Formula, Space group, Functional, Calculated Eg^dir [eV], experiment
PbCl2, P21/m, DFT-r2SCAN, 4.129, "PbCl2 (Pnma): band gap 4.86 eV (probably a direct gap, at an unstated temperature, from optical spectra, on microcrystals embedded in NaCl)"